1. Hg₈Mg₂SeS₉ (P4̄): an optimally tuned hybrid with spin-orbit coupling theoretical E_gap 1.26 eV
2. KCuHfSe3 (P21/m): HSE06 hybrid DFT theoretical E_gap 1.13 eV; vs measured: band gap = 1.3 eV (powder, diffuse reflectance)
3. Mg5Zn2O7 (C2/m): r2SCAN meta-GGA theoretical E_gap 3.52 eV
4. AlScO₃ (R3c): HSE06 with spin-orbit coupling theoretical E_gap 6.65 eV
5. BaSr9Be4Ti2N12 (P21/m): r2SCAN meta-GGA theoretical E_gap 0.76 eV
6. BeBaH₄ (Pnma): G0W0 with spin-orbit coupling theoretical E_gap 5.93 eV
7. Cs3Li2GeAsP2 (C2/m): HSE06 hybrid DFT theoretical E_gap 1.72 eV
8. PbSb₂O₆ (P3̄1m): G0W0 with spin-orbit coupling theoretical E_gap 3.88 eV; vs measured: band gap = 3.54 eV (powder, UV-vis diffuse reflectance)
9. Chevrel-phase Mo₆ThS₈: HSE06 hybrid DFT theoretical E_gap 1.37 eV
10. Sr4Bi2O (I4/mmm): HSE06 hybrid DFT theoretical E_gap 1.72 eV
11. Y₂Sr₃Ge₃O₁₂ (Ia3̄d): HSE06 hybrid DFT theoretical E_gap 5.06 eV
12. Y₂Ge₂Te₅ (P3̄m1): HSE06 hybrid DFT theoretical E_gap 1.33 eV
13. Hg₂SiO₄ (Fddd): HSE06 hybrid DFT theoretical E_gap 3.23 eV
14. PbThO3 (P4/nmm): HSE06 hybrid DFT theoretical E_gap 3.19 eV
15. TlGaTe2 (I4/mcm): HSE06 hybrid DFT theoretical E_gap 0.90 eV; vs measured: band gap = 1.2 eV (indirect)
16. Na8GdGa6Ge5O24(CH4)(BH4) (P2): HSE06 hybrid DFT theoretical E_gap 4.67 eV
17. Pb₂₆CsSe₂₆F (R3m): HSEsol theoretical E_gap 0.86 eV
18. Ga₆BiLiO₁₂ (R3̄): HSE06 hybrid DFT theoretical E_gap 2.78 eV
19. Cu₂Ni₆N (Fm3̄m): r2SCAN meta-GGA theoretical E_gap 0.00 eV
20. NbZrGe (P4/nmm): HSE06 hybrid DFT theoretical E_gap 0.00 eV
21. CuRa₄AsS₃ (P4/nmm): HSE06 hybrid DFT theoretical E_gap 0.00 eV
22. Sc2GaAlO6 (P21/c): r2SCAN meta-GGA theoretical E_gap 5.29 eV
23. Bi₄Pd₆NiTe₄ (P3m1): r2SCAN meta-GGA theoretical E_gap 0.00 eV
24. Y₂BaTe₄ (Pnma): HSE06 hybrid DFT theoretical E_gap 1.41 eV